DFT results

r2SCAN+SOC predicts that Ca1 Si3 Zn4 (space group P4/mmm) has an atomic volume of 17.4 Å3/atom. r2SCAN+D3(BJ) predicts that Te (space group P3121) (under 0.5 GPa) has an atomic volume of 33.4 Å3/atom. When Te (P3121) at ambient pressure is measured, the volume is 33.94 Å³/atom (diffraction). PBEsol predicts that Cs2LiTlCl6 (space group Fm-3m) has an atomic volume of 27.5 Å3/atom. r2SCAN+SOC gives Nb2 Pd1 Si2 (space group Immm) an atomic volume of 15.2 Å3/atom. r2SCAN gives Al2PAs (space group R3m) (+2.25% biaxial strain in the (0001) plane) an atomic volume of 22.4 Å3/atom. AM05 gives As2 La1 Pt2 (space group I4/mmm) an atomic volume of 19.9 Å3/atom. MACE-MPA-0 (machine-learned potential) gives Au2 Si5 Sr2 Zn1 (space group Amm2) (+1% [100] uniaxial strain) an atomic volume of 20.1 Å3/atom. PBEsol predicts that Al1 Mo6 Pt1 (space group Pm-3) has an atomic volume of 15.1 Å3/atom. BEEF-vdW predicts that Ta2Nb3VC3 (space group P3m1) has an atomic volume of 13.6 Å3/atom. rigid-ion Morse (force field) predicts that ordered Mg0.75Zn0.25O (space group P-43m) (under 4 GPa) has an atomic volume of 11.7 Å3/atom. PBEsol predicts that Co2 Nb1 Si2 (space group I4/mmm) (ε_biax = +2.4% in the (100) plane) has an atomic volume of 12.8 Å3/atom. MACE-MPA-0 (machine-learned potential) predicts that NiAs-type MgSe (space group P63/mmc) has an atomic volume of 21.1 Å3/atom.